Formula; Symmetry; Case; Theory; Result; lab value
Hf2Ru6B; Fm-3m; in the unit cell of Nb2Ru6B; DFT (r2SCAN); "electron-phonon coupling constant λ 0.860; electron mean free path (EMFP) at room temperature 3.544 nm"; -
rhombohedral lanthanum gallate; -; -; hybrid DFT (HSE06); atomic volume 11.8 Å³ per atom; volume 11.91 Å³/atom (diffraction)